First-principles data

Mg2AgGe (No. 216); PET-OMat-S (machine-learned potential); cell volume per atom 19.5 A^3/atom
SnTe (No. 63); rev-vdW-DF2; cell volume per atom 31.8 A^3/atom; vs experimental value: SnTe (Fm-3m): volume = 31.55 Å³/atom (diffraction)